GGA-PBEsol gives InPS4 (C2, No. 5) (under +0.75% of biaxial strain in the (100) plane) a unit-cell edge length a of 8.006 Å, a b-axis lattice constant of 9.020 Å and a cell length c of 5.630 Å.
r²SCAN gives the (100) surface of trirutile-type Bi2MgO6 (4.9 Å film) a mean nearest-neighbour distance of 2.028 Å, a vertical distance between the film's topmost and bottommost nuclei of 4.559 Å and a minimum interatomic distance of 1.979 Å.
Measurements on Al (Fm-3m) find a mean surface energy of 1.14 J/m² (in ultra high vacuum or helium). LDA gives the (0001) surface of dhcp Al (P63/mmc, No. 194) (16.5 Å film) (remark: doubtful: it includes the strain energy of another functional's geometry) a surface formation energy of 1.0 J/m^2.
LDA gives a neutral Sb vacancy (next to 1 Ga and 3 In) in Al2Ga2InSb5 (Cm, No. 8) (30-atom cell) a calculated HOMO-LUMO gap of 0.000 eV.
revPBE predicts that the (11-20) surface of CaFCl (P63/mmc, No. 194) (7.8 Å film) (remark: doubtful: it includes the strain energy of another functional's geometry) has a surface formation energy of 0.3 J/m^2.
GGA-PBEsol predicts that the (11-20) surface of PbCd (P-6m2, No. 187) (5.1 Å film) has a mean nearest-neighbour distance of 3.063 Å, a vertical distance between the film's topmost and bottommost nuclei of 3.195 Å and a minimum interatomic distance of 2.933 Å.
In experiments on bulk In0.5Ga0.5As (alloy, F-43m), the band gap is 0.75 eV. HSE03 gives the (11-20) surface of ordered In0.5Ga0.5As (P3m1, No. 156) (6.3 Å film) a calculated direct band gap of 1.684 eV.
GGA-PBEsol gives the (110) surface of ZrNF (F-43m, No. 216) (9.1 Å film) a conduction band minimum below the vacuum level of 2.0 eV.
In experiments on bulk InTe (I4/mcm), the band gap is 0.22 eV (polycrystal, optical absorption). GGA-PBEsol gives the (010) surface of InTe (C2/m, No. 12) (6.7 Å film) (remark: doubtful: the gap is so narrow that the bands may be crossed or inverted) a calculated direct band gap of 0.311 eV.
HSE06@PBE gives the (110) surface of Ca3BN3 (P4/mmm, No. 123) (7.6 Å film) a calculated direct band gap of 1.870 eV.
GGA-PBEsol predicts that a two-dimensional structure of ordered GaTe0.5Se0.5 has a calculated Eg of 1.2 eV.
As measured, Ir (Fm-3m) has a bulk modulus of 355 GPa. LDA gives Ir a K0 of 381 GPa.
GGA-PBEsol gives the (110) surface of NbP (I41md, No. 109) (4.7 Å film) a surface formation energy of 2.3 J/m^2.
GGA-PBE gives the (100) surface of WTiO5 (Pmn21, No. 31) (7.6 Å film) an ionisation energy of 6.9 eV.
GGA-PBE gives Co4CdMgO8 (F-43m, No. 216) an alloy formation enthalpy from the Fd-3m parent compounds CdCo2O4 and MgCo2O4 of 13.93 meV/atom.
GGA-PBE predicts that a (0001)-oriented slab of K (about 8 Å thick) has a unit-cell edge length a of 4.675 Å, a mean nearest-neighbour distance of 4.675 Å and a geometric thickness (center to center of the outermost atoms) of 3.844 Å.
optB86b-vdW predicts that 3R-MoSSe (R3m, No. 160) has a calculated direct band gap of 1.674 eV.
In experiments on GeSe (Pnma), the work function is 5.27 eV (photoemission). GGA-PBE predicts that a two-dimensional structure of rhombohedral GeSe (3 layers) (remark: doubtful) has a workfunction of 5.0 eV.
GGA-PBEsol predicts that YHf (C2/m) has a volume per atom of 25 Å3/atom.
In experiments on Ga2O3 (C2/m), the volume is 10.44 Å³/atom (273 K, diffraction). MACE-MPA-0 (machine-learned potential) predicts that β-Ga2O3 (C2/m, No. 12) has a volume per atom of 11 Å3/atom.
WC predicts that the (010) surface of MnMo (Cmmm, No. 65) (12.7 Å film) (remark: doubtful) has a magnetic moment of 0.7 μB/atom.
HSEsol gives the (010) surface of gamma-PbCsI3 (Pnma, No. 62) (7.3 Å film) a calculated direct band gap of 3.538 eV.
r²SCAN predicts that a neutral Zr vacancy in Zr3C2 (R-3c, No. 167) (30-atom cell) has a mean radial displacement of the defect's first coordination shell (positive outward) of 0.178 Å and a largest atomic shift in the host crystal of 0.234 Å.
PBE+D3 gives the (11-20) surface of GaIn4P3As2 (R3m, No. 160) (8.3 Å film) a conduction band minimum below the vacuum level of 3.9 eV.
PET-OMat-S (machine-learned potential) gives Si substituting for Bi (site 7 of 8) in ordered Bi2S1.5Se1.5 (Pm, No. 6) (1 in 16) (remark: doubtful: it includes the strain energy of another functional's geometry) a substitution energy E_sub of 0.4 eV.
GGA-PBEsol gives Ni substituting for Co in HfCo2Si2 (I4/mmm, No. 139) (1 in 10) a near-Fermi-level density of states (DOS, window half-width ≈ 0.4 eV) of 0.568 states/eV per atom.
AM05 predicts that the (100) surface of Cu5Pt (C2/m, No. 12) (10.5 Å film) has a workfunction of 4.4 eV.
GGA-PBEsol predicts that the (10-11) surface of Li2SnN2 (P-3m1) (10.1 Å film) (remark: doubtful: it includes the strain energy of another functional's geometry) has a surface formation energy of 0.9 J/m^2.
GGA-PBEsol gives N substituting for S in pyrargyrite Ag3SbS3 (R3c, No. 161) (1 in 12) a unit-cell edge length a of 10.46 Å, a cell length c of 9.055 Å, a mean distance between the dopant and its 4 nearest neighbours of 2.103 Å and a volumetric strain based on volume per atom of -3.192 %.
In experiments on CrAgO2 (R-3m), a = 2.983, c = 18.499 Å (295 K, powder XRD). GGA-PBE gives 3R-CrAgO2 (remark: not the ground state) a unit-cell edge length a of 3.020 Å and a cell length c of 18.70 Å.
Measurements on W (bcc, Im-3m) find a mean surface energy of 2.8 J/m². MEAM (force field) gives the (110) surface of W (8.9 Å film) a surface formation energy of 3.4 J/m^2.
GGA-PBE predicts that Pb substituting for In in zinc-blende BiIn (1 in 16) has a near-Fermi-level density of states (DOS, window half-width ≈ 0.4 eV) of 0.165 states/eV per atom.